{"compound": "GaBP2", "space_group": "P3m1", "system": "-1% biaxial strain in the (0001) plane", "method": "SevenNet-l3i5 (machine-learned potential)", "mean atomic volume [Å³/atom]": 15.7}
{"compound": "Heusler ScPd2Al", "space_group": "Fm-3m", "method": "PBEsol", "mean atomic volume [Å³/atom]": 15.7}
{"compound": "SnSiO4", "space_group": "I41/amd", "method": "PBE", "mean atomic volume [Å³/atom]": 11.0}
{"compound": "Al2AsSb", "space_group": "P-4m2", "system": "+2% biaxial strain in the (001) plane", "method": "PBE", "mean atomic volume [Å³/atom]": 27.7}
{"compound": "Al2S3", "space_group": "R-3c", "method": "LDA", "mean atomic volume [Å³/atom]": 16.8}
{"compound": "palladium", "method": "MEAM (force field)", "mean atomic volume [Å³/atom]": 14.7, "observed": "volume 14.75 Å³/atom (diffraction)"}
{"compound": "cubic boron nitride", "system": "-2.4% uniaxial strain along [110]", "method": "TPSS", "mean atomic volume [Å³/atom]": 5.8, "observed": "unstrained BN (F-43m): volume 5.91 Å³/atom (diffraction)"}
{"compound": "zinc monoxide", "space_group": "F-43m", "system": "+3% biaxial strain in the (111) plane", "method": "Tersoff (force field)", "mean atomic volume [Å³/atom]": 12.2, "observed": "unstrained ZnO (P63mc): volume 11.90 Å³/atom (293 K, diffraction)"}
{"compound": "Ru2AlSi", "space_group": "P4/mmm", "method": "PET-OMAD-S (machine-learned potential)", "mean atomic volume [Å³/atom]": 12.6}
{"compound": "CuRu3Al2", "space_group": "P-3m1", "method": "PW91", "mean atomic volume [Å³/atom]": 13.4}
{"compound": "beta-lithium aluminide", "method": "LDA", "mean atomic volume [Å³/atom]": 15.3}
{"compound": "sodium acid fluoride", "space_group": "R-3m", "system": "at 2 GPa", "method": "LDA", "mean atomic volume [Å³/atom]": 10.5, "observed": "NaHF2 (R-3m) at ambient pressure: volume 11.98 Å³/atom (diffraction)"}
{"compound": "antifluorite Mg2Ge", "space_group": "Fm-3m", "method": "PET-OMAD-S (machine-learned potential)", "mean atomic volume [Å³/atom]": 21.4}
{"compound": "LiGaGe", "space_group": "F-43m", "method": "vdW-DF-cx", "mean atomic volume [Å³/atom]": 18.3, "observed": "LiGaGe (P63mc): volume 17.07 Å³/atom (diffraction)"}
{"compound": "TiNbC", "space_group": "P3m1", "method": "PBEsol", "mean atomic volume [Å³/atom]": 13.2}
{"compound": "titanium monosulphide", "space_group": "P63/mmc", "method": "WC", "mean atomic volume [Å³/atom]": 14.5, "observed": "volume 15.18 Å³/atom (diffraction)"}
{"compound": "rhombohedral molybdenum diboride", "system": "+1.5% biaxial strain in the (0001) plane", "method": "PET-OMat-S (machine-learned potential)", "mean atomic volume [Å³/atom]": 9.4, "observed": "unstrained MoB2 (P6/mmm): volume 8.14 Å³/atom (diffraction)"}
{"compound": "delafossite silver indium oxide", "system": "-1% biaxial strain in the (0001) plane", "method": "PET-MAD-S 1.6+D3(BJ) (machine-learned potential)", "mean atomic volume [Å³/atom]": 14.4, "observed": "unstrained AgInO2 (R-3m): volume 14.63 Å³/atom (diffraction)"}
{"compound": "ZrWC", "space_group": "P3m1", "method": "PET-OMat-S (machine-learned potential)", "mean atomic volume [Å³/atom]": 14.5}
{"compound": "B2 PdCu", "method": "AM05", "mean atomic volume [Å³/atom]": 12.9, "observed": "volume 13.34 Å³/atom (diffraction)"}
{"compound": "Ag2CuIn", "space_group": "I-4m2", "method": "r2SCAN", "mean atomic volume [Å³/atom]": 16.9}
{"compound": "Ga4SbN3", "space_group": "P-43m", "method": "PET-OMAD-S (machine-learned potential)", "mean atomic volume [Å³/atom]": 15.0}
{"compound": "Na4H3F", "space_group": "Pm-3m", "method": "PBE", "mean atomic volume [Å³/atom]": 13.8}
{"compound": "MgCu2-type SrPt2", "method": "LDA", "mean atomic volume [Å³/atom]": 19.0}